Calculated properties

Cr2TcO6 (P4_2/mnm) was studied in r2SCAN+rVV10, where its energy of formation equals -2.10 eV/atom.

Within GGA-PBE, SrGeTeO6 (P312) is found to have a calculated least direct gap of 3.19 eV.

RbLa2I5 (I4/mcm) was studied in HSE06+D3, where its calculated band gap equals 0.79 eV.

TiAl2 (P4/nmm) was studied in r²SCAN, where its calculated band gap equals 0.00 eV.

Within HSE06, Hf5Sn2Se12 (R-3m) is found to have a calculated band gap of 0.35 eV.

Within r²SCAN, Zr4GaP (I422) is found to have an energy of formation of -0.89 eV/atom.

In experiments on CaCl2 (Pnnm), the band gap is 10.5 eV (single crystal, XPS and quantum yield). Within DD-RSH-CAM, CaCl2 (Fm-3m) is found to have a calculated band gap of 8.21 eV.

Within GGA-PBEsol, RhIn6 (Pmn2_1) is found to have a net moment of 0.00 μB/atom.

Within r²SCAN, Cs2Zn3N2S (Pc) is found to have a net moment of 0.00 μB/atom.

In the lab, CaPtF6 (R-3) shows a volume of 14.64 Å³/atom (diffraction). Within r²SCAN, CaPtF6 (R-3) is found to have a volume of 14.7 Å³/atom.

Within HSEsol, Al2Se3 (P2_1) is found to have a net moment of 0.00 μB/atom.

Within r²SCAN, CsCoFeO4 (P31c) is found to have a largest atomic moment of 3.23 μB, a magnetisation of 0.00 T and a lead of parallel spins over the best other order of -689 meV per magnetic atom.